Compound; Space group; Theory; Volume [Å³ per atom]; experimental value
BiMg2ScO6; R3; r2SCAN meta-GGA; 12; -
C12H9CdN3O4; P-1; r2SCAN+rVV10; 10; -
Li12Mg3Si4; I-43d; r2SCAN meta-GGA; 16; volume 16.06 Å³/atom (diffraction)
C10H10F2S2; P-1; r2SCAN+rVV10; 10; volume 10.82 Å³/atom (296 K, diffraction)
Sr4GeBr4; C2/m; r2SCAN+rVV10; 36; -
ZrTa3Ni2; Fmm2; r2SCAN meta-GGA; 16; -
BaBe2CdH8; P-3m1; r2SCAN meta-GGA; 13; -
Ba2PuOsO6; Fm-3m; r2SCAN meta-GGA; 15; -
CdGaAlSe4; I-4; r2SCAN+rVV10; 25; -
FeTaO4; Cmmm; r2SCAN+U; 11; -
MgSnVF6; P-31c; r2SCAN+U; 14; -
Rb4AgZn3F12; Im-3m; r2SCAN meta-GGA; 15; -